Computed values

| Compound | Symmetry | System | Functional | Remark | Result | experiment |
|---|---|---|---|---|---|---|
| Ag1 Au2 Ca1 In3 Y2 | Ima2, #46 | - | PET-MAD-S 1.6 (machine-learned potential) | - | v<sub>t</sub> (polycrystal) 1.869 km s⁻¹; Debye temperature Θ<sub>D</sub> from the average sound velocity 218.4 K | - |
| Au4 Ca5 In1 | P4/mmm, #123 | - | hybrid DFT (HSE06) | - | electronic density of states near the Fermi level (within about 0.2 eV) 0.448 states/eV per atom | - |
| potassium lithium molybdate (KLiMoO<sub>4</sub>) | I-4, #82 | - | PET-OMAD-S (machine-learned potential) | - | volume per atom 18.8 Å³/atom | - |
| Ca2 Nb1 O6 Ru1 | C2/m, #12 | - | DFT (r2SCAN) | - | electronic density of states near the Fermi level (within about 0.2 eV) 0.238 states/eV per atom; spin polarisation near the Fermi level -99.69 %; maximum local spin moment 0.818 Bohr magnetons | - |
| Pt1 V3 | Pm-3m, #221 | - | PET-OMAD-S (machine-learned potential) | - | volume per atom 13.5 Å³/atom | volume 15.04 Å³/atom (diffraction) |
| CH<sub>3</sub>F<sub>2</sub>NOS | P-1, #2 | (100) in-plane biaxial strain of +2% | HISS | - | calculated band gap 7.88 eV | - |
| SnBr2 | Pnma | +3% uniaxial strain along [001] | DFT-LDA | doubtful | hole effective mass (harmonic mean over directions) 0.735 m0 | - |
| Cs1 S2 Tm1 | R-3m, #166 | (0001) in-plane biaxial strain of +2% | DFT (PBEsol) | - | strain perpendicular to the (0001) plane -1.154 % | - |